DFT results

TlScTe2 (P4/mmm) | PET-OMat-S (machine-learned potential) | ΔHf: -0.43 eV atom⁻¹
α-Co, -1.5% (0001) biaxial strain | MEAM (force field) | cell volume per atom: 10.8 Å³/atom; vs experiment: unstrained Co (P63/mmc): volume = 11.07 Å³/atom (diffraction)
palladium ruthenium nickel germanide Pd2RuNiGe2 (#187) | DFT-PBE | electronic DOS in a window of about ±0.2 eV centered on the Fermi energy: 0.554 states/eV per atom
InBPAs (R3m), at 7.5 GPa | PBE+D3(BJ) | cell volume per atom: 16.2 Å³/atom
lanthanum bismuth aluminum oxide LaBiAl2O6 (#125) | PBE+D3 | calculated bandgap energy: 3.01 eV
intermetallic TiNi2In (#225), +1.5% (001) biaxial strain | optB86b-vdW | calculated bandgap energy: 0.00 eV
intermetallic CdBi2 (#98) | DFT-r2SCAN (remark: doubtful) | electronic DOS in a window of about ±0.2 eV centered on the Fermi energy: 0.082 states/eV per atom
SiGe5 (#119), at p = 3 GPa | DFT (LDA) | lowest optical-branch frequency at the BZ center (negative for an imaginary mode): 74.97 cm-1
titanium tantalum aluminum carbide TiTaAlC (#164) | DFT (LDA) | electronic DOS in a window of about ±0.2 eV centered on the Fermi energy: 0.274 states/eV per atom
intermetallic FeCo3 (#25), -3% (010) biaxial strain | DFT (LDA) | magnetic moment per atom: 1.84 μB per atom
tin selenide SnSe2, atomically thin sheet, strained +3% along both in-plane axes | DFT-HSE06 | calculated bandgap energy: 1.61 eV
intermetallic IrPt (#166) | DFT-r2SCAN | cell volume per atom: 14.8 Å³/atom
TiSTe, atomically thin sheet | DFT-PBE | lattice constant a: 3.595 angstrom | average nearest-neighbor distance ⟨dNN⟩: 2.540 angstrom | thickness between the outermost atoms: 3.113 angstrom | distance from titanium to the closest atom in its first coordination shell: 2.404 angstrom | maximum first-shell Ti–neighbour separation r_max: 2.404 angstrom
calcium hafnium oxide CaHf2O5 (#63) | DFT-r2SCAN | cell volume per atom: 14.4 Å³/atom
Hf2Zr2C3N (#166), -0.5% (0001) biaxial strain | vdW-DF-C09 | calculated bandgap energy: 0.00 eV
Si2CGe (#122), ε_biax = +2% in the (001) plane, all other strains zero | DFT (LDA) (remark: without LO-TO splitting) | highest-frequency Γ mode without LO–TO splitting: 680 cm-1